First-principles data

When monoclinic B2NAs [Cm] is calculated with PET-OMat-S (machine-learned potential), the average volume per atom is 10.3 Å3/atom.

When rhombohedral In3Ga4SbAs6 [R3m] ((0001) in-plane biaxial strain of -2%) is calculated with DFT (PBEsol), the average volume per atom is 25.2 Å3/atom.

When cubic HgSnBi2 [Fm-3m] is calculated with DFT (PBEsol), the average volume per atom is 27.7 Å3/atom.

When orthorhombic Ag3AlF8 [C222] (uniaxially strained by +1% along [100]) is calculated with DFT (PBEsol), the average volume per atom is 15.5 Å3/atom.

We ran TASK on orthorhombic ScSF [Pmmn] (remark: doubtful) and found that its orientationally averaged effective hole mass (harmonic average) is 0.658 m₀.

When rhombohedral Mg3V2S8 [R-3m] is calculated with DFT (r2SCAN), the formation energy is -0.96 eV atom⁻¹.

We ran DFT (PBEsol) on orthorhombic PbCdSn2Se4 [Cmme] and found that its ρ is 6.992 g/cm3, its nearest-neighbor distance averaged over all atoms is 2.895 Å, its a is 8.387 Å, its b is 11.76 Å and its length of lattice vector c is 8.406 Å.

We ran PBEsol+D3(BJ) on orthorhombic C4H6Se2 [Fdd2] (remark: doubtful) and found that its orientationally averaged effective hole mass (harmonic average) is 2.027 m₀.

We ran SevenNet-l3i5 (machine-learned potential) on tetragonal BaCdBiH [P4/nmm] and found that its average volume per atom is 26.6 Å3/atom.

We ran GW (G0W0@PBEsol) on monoclinic C7H6P2 [P21] and found that its computed band gap is 4.03 eV.

We ran DFT-LDA on Ca2Pb4Se3S3 [P2/m] and found that its S-wave velocity of the polycrystalline material is 2.281 km s⁻¹ and its elastic Debye temperature θD is 257.5 K.

When monoclinic Na2YAsO4 [P2/m] is calculated with MACE-MPA-0 (machine-learned potential), the average volume per atom is 13.5 Å3/atom.

When Nb10Sn7 [P-31m] is calculated with hybrid DFT (HSE06), the average DOS within approximately ±0.4 eV of the Fermi level is 0.461 states/eV per atom, the Voigt–Reuss–Hill shear modulus is 58.21 GPa, the E_VRH is 151.7 GPa, the elastic stiffness constant C11 is 252.0 GPa, the elastic stiffness constant C12 is 124.7 GPa and the elastic stiffness constant C13 is 91.16 GPa.

When tetragonal Pt2CoAl2 [I4/mmm] is calculated with DFT (PBEsol), the net spin moment is 0.34 μB per atom.

When tetragonal Au3AgIn3Sb2 [I-4m2] ((110) in-plane biaxial strain of -3%) is calculated with hybrid DFT (HSE06), the average DOS within approximately ±0.2 eV of the Fermi level is 0.240 states/eV per atom and the ⟨σ∥⟩ (tension positive) is -2.193 GPa.

We ran revTPSS on La3PbN2 [I4/mmm] and found that its average DOS within approximately ±0.2 eV of the Fermi level is 0.581 states/eV per atom.

When InNbP2O8 [C2/m] (at 6 GPa) is calculated with Hartree-Fock, the threshold energy for strong absorption (10 per micrometer) is 7.959 eV, the spectral reflectance at 589 nm is 6.931 %, the RI at 589 nm is 1.715, the optical extinction coefficient at a wavelength of 589 nm is 0.000, the RI at 193 nm is 1.905 and the optical extinction coefficient at a wavelength of 193 nm is 0.000.

When CsCl-type CoSi [Pm-3m] (+0.8% uniaxial strain along [001]) is calculated with WC, the average DOS within approximately ±0.2 eV of the Fermi level is 0.882 states/eV per atom, the average electron speed at the Fermi level is 2.507 10⁵ m/s, the spin polarization near the Fermi level is -55.86 % and the largest local magnetic moment (spin contribution) is 0.499 μ_B.

We ran DFT (PBEsol) on trigonal RbLiGeF6 [P312] ((11-20) in-plane biaxial strain of +1%) and found that its median optical excitation energy is 15.22 eV, its elastic strain energy is 0.087 meV per atom and its ⟨σ∥⟩ (tension positive) is 0.473 GPa.

We ran DFT (r2SCAN) on Cr3W3Ge2 [R32] and found that its ρ is 13.03 g/cm3, its nearest-neighbor distance averaged over all atoms is 2.441 Å, its a is 6.758 Å, its length of lattice vector c is 8.246 Å and its mean distance d_avg of the 14 nearest atoms from the W site is 2.777 Å.

When cubic antiperovskite Ca3GeO (at 4 GPa) is calculated with DFT (PBEsol), the average volume per atom is 19.3 Å3/atom. Experimentally, Ca3GeO (Pm-3m) at ambient pressure has a volume of 21.14 Å³/atom (diffraction).

When tetragonal Mn8Zn [I4/mmm] is calculated with PET-OMat-S (machine-learned potential), the formation energy is 0.05 eV atom⁻¹.

When trigonal Ti3Mo2Cu [P-3m1] (in the unit cell of Ti3Ni2Cu) is calculated with BLYP, the computed band gap is 0.00 eV.

When CsSrBi [P4/nmm] (at 2 GPa) is calculated with PET-OMat-S (machine-learned potential), the average volume per atom is 45.7 Å3/atom.